MnCoFe$_{4}$O$_{8}$ in F-43m, #216 by PBE+U -> net magnetic moment 0.86 μB per atom [lab value: Co0.5Mn0.5Fe2O4 (Fd-3m): saturation moment per atom = 0.53 μB (nanostructure, 4.2 K, VSM to 12 T)]
CdMnTe2 in Pm by DFT (r2SCAN) -> net magnetic moment 0.00 μB per atom
MnFeNi$_{2}$ in Pmmm, #47, +1.2% [010]/[001] shear strain by DFT (PBEsol) (remark: not the ground state) -> net magnetic moment 1.21 μB per atom
VHfS$_{2}$Se$_{2}$, two-dimensional crystal by DFT (PBE) -> net magnetic moment 0.18 μB per atom
Ti$_{3}$TaO$_{8}$ in P2/m, #10 by hybrid DFT (HSE06) -> net magnetic moment 0.08 μB per atom
Li2Ni3O3F2 in I4/mmm by PBE+U -> net magnetic moment 0.00 μB per atom
Hf$_{2}$VS$_{6}$ in C2/m, #12, +3.6% biaxial strain parallel to (010) by DFT-LDA -> net magnetic moment 0.11 μB per atom
MnNiCl$_{4}$, two-dimensional crystal, keeping the CdNiCl$_{4}$ lattice by DFT (PBEsol) -> net magnetic moment 1.17 μB per atom
PdCo$_{2}$ in Immm, #71 by WC -> net magnetic moment 1.25 μB per atom
SnReS2Se2 in P3m1 by rev-vdW-DF2 -> net magnetic moment 0.14 μB per atom
Ni6GaAl in P4/mmm, at 3 GPa by DFT (PBE) -> net magnetic moment 0.19 μB per atom
BaFe$_{2}$F$_{8}$ in I422, #97 by DFT (r2SCAN) -> net magnetic moment 0.00 μB per atom
Sr$_{2}$HfMnO$_{6}$ in P4/mmm, #123, uniaxial [001] strain of -3% by TPSS (remark: not the ground state) -> net magnetic moment 0.30 μB per atom
Ba3LuCrO6 in R-3c by PBE+U -> net magnetic moment 0.00 μB per atom
Cr3Hf3C4 in P-3m1, at 5 GPa by DFT (PBEsol) -> net magnetic moment 0.38 μB per atom
Mo3ReS5Se3 in P3m1 by optB88-vdW -> net magnetic moment 0.00 μB per atom
In$_{2}$MnSnTe$_{4}$ in I-42m, #121 by HSE03 -> net magnetic moment 0.00 μB per atom
Ba$_{2}$SrIrO$_{6}$ in Fm-3m, #225, uniaxial [001] strain of -3% by DFT (PBEsol) (remark: not the ground state; doubtful) -> net magnetic moment 0.26 μB per atom
Nb$_{3}$NiAl$_{2}$C in Fd-3m, #227 by DFT (PBE) -> net magnetic moment 0.00 μB per atom
KRb3Ni2O4 in Amm2, -1.2% biaxial strain in the (001) plane by hybrid DFT (HSE06) -> net magnetic moment 0.40 μB per atom
CrTiN$_{2}$ in P4/mmm, #123, under uniaxial strain of -3% in the [001] direction, other dimensions fixed by DFT (PBE) -> net magnetic moment 0.60 μB per atom
MnFe$_{2}$Co in P-6m2, #187 by DFT-LDA -> net magnetic moment 0.00 μB per atom
Li$_{2}$Mn$_{3}$GaO$_{8}$ in R-3m, #166 by DFT (r2SCAN) -> net magnetic moment 0.57 μB per atom
CdCo3O4 in Pm by hybrid DFT (HSE06) (remark: not the ground state) -> net magnetic moment 1.12 μB per atom